Calculated properties

crystal & symmetry & case & method & remark & result & lab value \\
\hline
MgPb3SnTe5 & R3m, rhombohedral & uniaxial strain ∥ [11-20]: -1% & DFT-r2SCAN & - & hole effective mass m_h* harmonically averaged over directions 0.141 m0; strain energy E_s 0.532 meV atom⁻¹; uniaxial stress (+ tensile, − compressive) -0.516 GPa & - \\
C5H16N2O10P2 & P-1, triclinic & - & DFT (LDA) & doubtful & hole effective mass m_h* harmonically averaged over directions 7.735 m0 & - \\
MoN4Na2Si & I-4, tetragonal & - & DFT (LDA) & doubtful & hole effective mass m_h* harmonically averaged over directions 1.573 m0 & - \\
CMnN2 & P63/mmc, hexagonal & - & DFT-r2SCAN & not the ground state & hole effective mass m_h* harmonically averaged over directions 0.869 m0; polycrystalline shear modulus in the Voigt-Reuss-Hill approximation 29.68 GPa; Young's modulus (Voigt–Reuss–Hill average) 81.47 GPa; C11 138.4 GPa; C12 57.43 GPa; C13 78.43 GPa & - \\
CdLi2S2Se2Si & Cc, monoclinic & (001) in-plane biaxial strain of +1.5%, no out-of-plane cell relaxation & DFT-r2SCAN & - & hole effective mass m_h* harmonically averaged over directions 0.902 m0; strain energy E_s 2.786 meV atom⁻¹; mean in-plane normal stress in the tension-positive convention 1.421 GPa & - \\
MgCdHg2Te4 & Pmm2 & - & DFT-r2SCAN & - & hole effective mass m_h* harmonically averaged over directions 0.159 m0; polycrystalline shear modulus in the Voigt-Reuss-Hill approximation 13.81 GPa; Young's modulus (Voigt–Reuss–Hill average) 37.10 GPa; ν_H 0.343; longitudinal sound velocity v_l (polycrystalline) 3.052 km/s & - \\
BaRhAsO6 & P-31c & - & DFT-r2SCAN & - & hole effective mass m_h* harmonically averaged over directions 1.882 m0; maximum spin magnetic moment on a single atom 1.064 Bohr magnetons & - \\
C4H8N2O3 & P21, monoclinic & 1 GPa & vdW-DF3-opt1 & - & hole effective mass m_h* harmonically averaged over directions 2.358 m0 & - \\
Se4SnZn2 & I-4, tetragonal & - & DFT-PBEsol & - & hole effective mass m_h* harmonically averaged over directions 0.207 m0 & - \\
coesite (O2Si) & - & -1.6% isotropic strain within the (010) plane & N12 & - & hole effective mass m_h* harmonically averaged over directions 3.806 m0 & - \\
2H-Se2W & - & - & DFT (LDA) & - & hole effective mass m_h* harmonically averaged over directions 0.838 m0; median optical transition energy 4.231 eV & Se2W (2H (Bernal-stacked) bilayer, P63/mmc): hole mass = 0.38 m_e (few layers, 2 layers, scanning SET compressibility) \\
Kr & P63/mmc & +2% uniaxial strain along [1-100], other dimensions held & TASK & doubtful & hole effective mass m_h* harmonically averaged over directions 4.152 m0 & - \\
C4H6N2S2Sn & Pmmn, orthorhombic & 1 GPa & HSE06+D3 & doubtful & hole effective mass m_h* harmonically averaged over directions 2.937 m0 & - \\
HfKO6TiY & F-43m, cubic & 2 GPa & MS1 & - & hole effective mass m_h* harmonically averaged over directions 1.205 m0 & - \\
PbS5Zn4 & I-4m2, tetragonal & - & MS0 & - & hole effective mass m_h* harmonically averaged over directions 0.454 m0 & - \\
Ba4YBiO8 & Cmmm & - & MVS & doubtful & hole effective mass m_h* harmonically averaged over directions 3.471 m0 & - \\
As2KTlZn2 & P-3m1, trigonal & - & DFT-r2SCAN & - & hole effective mass m_h* harmonically averaged over directions 0.137 m0 & - \\
Pb7SSe4Te2 & R-3m & +1.6% uniaxial strain along [11-20] & DFT-PBEsol & doubtful: the gap is so narrow that the bands may be inverted & hole effective mass m_h* harmonically averaged over directions 0.106 m0 & - \\
Al4As4GaP & Imm2, orthorhombic & - & r²SCAN+D3(BJ) & - & hole effective mass m_h* harmonically averaged over directions 0.262 m0 & - \\
HMgRaSb & P3m1, trigonal & - & r²SCAN+SOC & - & hole effective mass m_h* harmonically averaged over directions 0.454 m0 & - \\
Ba2BiO6Ta & R-3, rhombohedral & +1.2% shear deformation between [1-100] and [0001] & DFT-HSE06 & doubtful & hole effective mass m_h* harmonically averaged over directions 0.392 m0 & - \\
LaTlS2 & R-3m & - & DFT-r2SCAN & - & hole effective mass m_h* harmonically averaged over directions 0.435 m0 & - \\
Mg2InVO6 & R3 & - & TM & - & hole effective mass m_h* harmonically averaged over directions 1.223 m0 & - \\
KBaAs & P-62m & on the lattice of KBaSb & DFT-r2SCAN & - & hole effective mass m_h* harmonically averaged over directions 0.412 m0; C11 8.64 GPa; C12 27.83 GPa; C13 2.97 GPa; C33 32.90 GPa & - \\